[vdW-DF-C09] tetragonal IrMnBaAs₂ (I-4m2): net magnetic moment μ = 0.49 Bohr magnetons per atom
[DFT (r2SCAN)] SmPd2Zn2 (I4/mmm): net magnetic moment μ = 1.20 Bohr magnetons per atom
[WC] tetragonal PbRuSr₂O₆ (I4/m): net magnetic moment μ = 0.23 Bohr magnetons per atom
[vdW-DF2] NiFe (R-3m): net magnetic moment μ = 1.68 Bohr magnetons per atom [experiment: NiFe (alloy, Fm-3m): saturation moment per atom 1.64 μB (magnetic induction)]
[DFT (r2SCAN)] orthorhombic Fe₂K₂RbO₄ (Fdd2): net magnetic moment μ = 1.00 Bohr magnetons per atom
[SCAN] trigonal PtW₂VS₈ (P3m1), at 1 GPa: net magnetic moment μ = 0.06 Bohr magnetons per atom
[PBEsol+D3] triclinic H₁₂CuSnN₂O₆ (P-1), +3% biaxial strain in the (100) plane, other dimensions held: net magnetic moment μ = 0.05 Bohr magnetons per atom
[DFT-PBE] hexagonal AlInCu₂Co₂ (P-6m2): net magnetic moment μ = 0.32 Bohr magnetons per atom